Calculated properties

formula, space group, system, functional, remark, result, lab value
Ba4CaTe5, I4/mmm, +1.6% biaxial strain in the (110) plane, PBEsol+D3(BJ), -, calculated bandgap energy 1.46 eV, -
rhombohedral V₃Mo₂, "R3̄m, rhombohedral", -0.75% strain applied along the [0001] axis, HSE06 hybrid DFT, -, softest optical mode frequency at q = 0 (negative if unstable) 208.1 cm⁻¹, -
monoclinic BiInS₃, "P2₁/m, monoclinic", -, PBE0, -, calculated direct band gap 2.963 eV, "BiInS3 (Pnma): band gap 1.3 eV (film, 500 nm, optical absorption)"
trigonal SrGaPO, "P3m1, trigonal", -, HSE06 hybrid DFT, -, calculated bandgap energy 2.61 eV, -
orthorhombic NbMoAgAl₅, "Pmm2, orthorhombic", -, DFT (PBEsol), -, heat of formation -0.27 eV/atom, -
rhombohedral ordered Cd₀.₆Hg₀.₄S, "R3m, rhombohedral", -, r²SCAN+D3(BJ), -, cell volume per atom 25.3 Å^3/atom, -
CsRbCd2P2, P-3m1, -, DFT (PBEsol), -, incompressibility 32 GPa, -
ZrTiLiIn, P4mm, -, MACE-MPA-0 (machine-learned potential), -, elastic stiffness coefficient c44 55.37 GPa; ν (Hill average) 0.340; polycrystalline longitudinal elastic wave velocity v_l 4.162 km s⁻¹; polycrystalline transverse sound velocity 2.051 km s⁻¹; Debye temperature derived from elastic moduli 258.1 K, -
trigonal TlScCdF₆, "P312, trigonal", -, r2SCAN meta-GGA, -, cell volume per atom 18.4 Å^3/atom, -
PtPbBiO6, P312, -, BLYP, -, heat of formation -0.87 eV/atom, -
monoclinic Mg₂BN₂Br, "C2/c, monoclinic", -, MACE-MPA-0 (machine-learned potential), -, heat of formation -1.17 eV/atom, -
monoclinic Mg₂CdZnTe₄, "Cm, monoclinic", -0.75% strain applied along the [010] axis, DFT (PBEsol), -, static dielectric constant 9.5, -
trigonal LaMnSbO₆, "P312, trigonal", "-3% equibiaxial strain in (101̄0), other strain components zero", mBJ, -, total magnetic moment per atom 0.33 μB per atom, -
tetragonal HfTiPd₂Cu₂Al₂, "P4̄m2, tetragonal", -, DFT (PBEsol), -, elastic stiffness coefficient c33 185.2 GPa; elastic stiffness coefficient c44 76.93 GPa; ν (Hill average) 0.375; polycrystalline longitudinal elastic wave velocity v_l 5.001 km s⁻¹; polycrystalline transverse sound velocity 2.236 km s⁻¹; Debye temperature derived from elastic moduli 306.8 K, -
orthorhombic ScZr₄Tl, "Cmmm, orthorhombic", -, HSE06 hybrid DFT, -, incompressibility 83 GPa, -
rhombohedral ordered YTe₀.₅S₀.₅, "R3m, rhombohedral", -, TM, -, calculated bandgap energy 0.00 eV, -
CrSi2, Fddd, +1% biaxial strain in the (001) plane, DFT-LDA, doubtful: the gap is so narrow that the bands may be crossed or inverted, calculated direct band gap 0.461 eV, unstrained CrSi2 (P6222): smallest direct gap 0.67 eV (optical absorption)
monoclinic AlVO₄, "C2/m, monoclinic", -, SevenNet-l3i5 (machine-learned potential), -, cell volume per atom 11.5 Å^3/atom, -
tetragonal MgCdGe₂P₄, "I4̄, tetragonal", lattice fixed to that of MgCdSi₂P₄, r²SCAN+rVV10, -, calculated direct band gap 1.534 eV, -
orthorhombic Sr₂IrNi₂, "Immm, orthorhombic", -, PET-OMat-S (machine-learned potential), -, cell volume per atom 21.1 Å^3/atom, -
cubic PtSi₂, "Fm3̄m, cubic", -, rMS-RPBEl, -, cell volume per atom 16.0 Å^3/atom, -
monoclinic TaNbWC₂, "P2/m, monoclinic", -, mBEEF, doubtful: it includes the strain energy of another functional's geometry, heat of formation -0.37 eV/atom, -
CrB-type TaB, -, biaxially strained by +1.6% in the (001) plane, DFT-LDA, -, cell volume per atom 11.2 Å^3/atom, unstrained TaB (Cmcm): volume 11.21 Å³/atom (diffraction)
B2CO, I-42d, at 10 GPa, r2SCAN meta-GGA, -, static dielectric constant 11.5, -